DFT results

Compound  Space group  Case  measured  Functional  Remark  Result
Ca$_{3}$CoC$_{4}$  C2/m  -  -  LDA  -  electronic DOS in a window of about ±0.2 eV centered on the Fermi energy 0.305 states/eV per atom
Sc$_{3}$SnN$_{2}$  P6$_{3}$/mmc  P = 6 GPa  -  HSE06  -  electronic DOS in a window of about ±0.4 eV centered on the Fermi energy 0.173 states/eV per atom
Co$_{2}$Te  Cmcm  -  -  rVV10  -  average volume per atom 18 Å3/atom
K$_{2}$SiBr$_{6}$  I4/m  -  -  LAK  -  average volume per atom 30 Å3/atom
Ga$_{4}$BPAs$_{4}$  Imm2  (100)-plane biaxial strain: -1%  -  BLYP  -  calculated energy gap 0.2 eV
BeHgPbSe$_{4}$  I$\bar{4}$  -  -  PET-OMAD-S (machine-learned potential)  -  softest optical mode frequency at q = 0 (negative if unstable) 44.76 cm^-1
SrCuSeF  P4/nmm  -  volume 18.25 Å³/atom (diffraction)  PBEsol  -  average volume per atom 17 Å3/atom
HfIr5Al4  P4/mmm  +2.25% uniaxial strain along [001], other dimensions held  -  PET-OMat-S (machine-learned potential)  -  total energy per atom referenced to zero strain 8.094 meV/atom; uniaxial tensile stress (negative in compression) 7.793 GPa
ordered Cs$_{0.5}$Na$_{0.5}$Te$_{0.5}$Se$_{0.5}$  P3m1  -  -  PET-OMat-S (machine-learned potential)  without LO-TO splitting  ω$_{max}$(Γ) 226 cm^-1
ScCrO$_{4}$  I4$_{1}$/amd  initial structure: I41/amd  -  MS-B86bl  -  net magnetization 0.2 Bohr magnetons per atom
Sb2Se2Te  R3m  +0.75% shear strain between [11-20] and [1-100]  -  B1WC  -  calculated energy gap 0.9 eV
ordered YLiSe$_{0.75}$S$_{0.25}$Te  Pm  -  -  HSE06  -  density 4.620 g cm⁻³; average nearest-neighbor distance 2.766 Å; lattice parameter a 7.954 Å; unit cell dimension b 4.577 Å; unit-cell parameter c 11.78 Å; lattice parameter β (conventional cell) 103.1 deg
CrPd$_{2}$Au$_{6}$  C2/m  -  -  PBEsol  -  electronic DOS in a window of about ±0.2 eV centered on the Fermi energy 0.496 states/eV per atom; degree of spin polarisation around E$_{F}$ 30.48 %; largest on-site spin moment 3.355 μB
Ce2Ir3PdSi4  P-4m2  at 2.5 GPa  -  HSE06  -  electronic DOS in a window of about ±0.2 eV centered on the Fermi energy 0.438 states/eV per atom; degree of spin polarisation around E$_{F}$ -4.30 %; largest on-site spin moment 0.934 μB
Ti  R$\bar{3}$m  [1$\bar{1}$00] axis strained uniaxially by +1.6%  -  MEAM (force field)  -  total energy per atom referenced to zero strain 1.714 meV/atom; uniaxial tensile stress (negative in compression) 1.945 GPa
Sn$_{3}$Sb  I$\bar{4}$2d  -  -  SevenNet-0 (machine-learned potential)  -  average volume per atom 29 Å3/atom
C$_{6}$H$_{2}$B$_{2}$Cl$_{2}$O$_{4}$  P$\bar{1}$  P = 2 GPa  -  HSE06+D3(BJ)  -  electron effective mass 1.45 m0
ordered Mg$_{0.25}$Zn$_{0.75}$Se$_{0.5}$Te$_{0.5}$  P3m1  -  -  r2SCAN  -  calculated lowest direct bandgap 1.269 eV
CsMg$_{3}$ZnPAs$_{2}$  Pmm2  under biaxial strain of -1.5% in the (010) plane, other dimensions fixed  -  GAM  -  onset energy of strong light absorption (abs. coeff. 10/μm) 2.315 eV; reflectivity at 589 nm 31.95 %; 589 nm refractive index 3.574; Im(ñ) at 589 nm 0.291; 193 nm refractive index 1.047; Im(ñ) at 193 nm 1.921
Li$_{5}$SbO$_{4}$  C2/m  -  -  r2SCAN  -  ⟨d⟩ from the Sb site to its 4 NNs 2.125 Å
SrNiGe3  I4mm  -  -  r2SCAN+rVV10  doubtful: it includes the strain energy of another functional's geometry  E$_{form}$ -0.5 eV per atom
Cs2Te5  C2/m  -  -  HSE06  -  E$_{form}$ -0.6 eV per atom
Pb$_{2}$Pd$_{3}$O$_{5}$  Cmmm  P = 15 GPa  -  PET-MAD-S 1.6 (machine-learned potential)  -  average volume per atom 13 Å3/atom
Pb$_{3}$SeO$_{6}$  R$\bar{3}$  -  -  r2SCAN+rVV10  -  harmonic mean of the directional hole effective masses 0.963 m0